Computed values

We ran GGA-PBEsol on ordered SrHf0.5Ti0.5O3 in Pmm2, No. 25 ((100) in-plane biaxial strain of -3%) and found that its cell parameter a is 4.075 angstrom, its b lattice parameter is 7.695 angstrom, its unit-cell edge length c is 3.936 angstrom, its density ρ is 6.694 g/cm^3, its mean nearest-neighbour distance is 2.071 angstrom and its d_min(Hf–first shell) is 1.953 angstrom. When Sc2MnS4 in Fd-3m (-0.8% uniaxial strain along [001]) is calculated with PW91, the net magnetic moment μ is 0.71 μB per atom. When CdPb3Se4 in C2/m, No. 12 ((100) in-plane biaxial strain of -1.5%) is calculated with GGA-PBE, the hole effective mass m_h* harmonically averaged over directions is 0.246 m0, the strain energy per atom is 2.876 meV/atom and the mean in-plane stress σ_∥ (positive = tensile) is -1.089 GPa. When ScAlN2 in P4/mmm (+4.5% shear strain between [100] and [001]) is calculated with optB86b-vdW, the hole effective mass m_h* harmonically averaged over directions is 0.323 m0, the strain energy per atom is 12.76 meV/atom and the σ_shear is 9.019 GPa. When TiSO5 in Pnma is calculated with GGA-PBEsol, the cell parameter a is 11.11 angstrom, the b lattice parameter is 5.255 angstrom, the unit-cell edge length c is 6.589 angstrom, the density ρ is 2.762 g/cm^3, the mean nearest-neighbour distance is 1.561 angstrom and the d_min(Ti–first shell) is 1.787 angstrom. Experiment gives it a = 10.953, b = 5.152, c = 6.426 Å (298 K, diffraction, on the paper's own axes). Experiment gives TiSO5 (orthorhombic, Pmn21) a density of 2.96 g/cm³. We ran SevenNet-0 (machine-learned potential) on ZrGe2O6 in C222, No. 21 and found that its ΔE_f is -2.14 eV/atom. When FeAuSe2 in R3m, No. 160 is calculated with MACE-MPA-0 (machine-learned potential), the ΔE_f is 0.01 eV/atom. We ran GFN1-xTB (tight binding) on a 2D slab of molybdenum diselenide (MoSe2) (uniaxial strain of +2.4% in the sheet plane, transverse to the shortest primitive vector) and found that its strain energy per atom is 4.104 meV/atom and its 2D uniaxial stress σ (positive in tension) is 1.634 N/m. We ran PET-OMAD-S (machine-learned potential) on Ga2BC2 in I4/mmm and found that its bulk elastic modulus is 128 GPa. We ran GGA-PBE on aluminum antimonide (AlSb) in P-6m2, No. 187 and found that its density of electronic states g(E) within roughly 0.2 eV on either side of the Fermi level is 0.526 states/eV per atom. We ran optB86b-vdW on Zr2MgN3Br in P4/mmm, No. 123 and found that its density of electronic states g(E) within roughly 0.2 eV on either side of the Fermi level is 0.178 states/eV per atom. We ran WC on layered perovskite cesium antimony bromide ([1-100] axis strained uniaxially by +2%) and found that its V/N is 36.8 Å^3/atom. Experimentally, unstrained Cs3Sb2Br9 (P-3m1) has a volume of 37.80 Å³/atom (diffraction). When ordered Cd0.5Zn0.5Te in R3m, No. 160 ((0001) in-plane biaxial strain of -0.75%) is calculated with r²SCAN (remark: doubtful: it includes the strain energy of another functional's geometry), the strain energy per atom is 6.496 meV/atom. We ran PBE+U on silver chromium diselenide (AgCrSe2) in R3m, No. 160 ((0001) in-plane biaxial strain of +0.5%) and found that its V/N is 22.2 Å^3/atom. Measurements on unstrained AgCrSe2 (R3m) find a volume of 20.74 Å³/atom (300 K, diffraction). When Pb2SbVO6 in Amm2, No. 38 is calculated with SCAN, the net magnetic moment μ is 0.17 μB per atom. We ran GGA-PBEsol on cubic lanthanum aluminate in Pm-3m, No. 221 (remark: without LO-TO splitting) and found that its highest-frequency Γ mode without LO–TO splitting is 680 cm-1.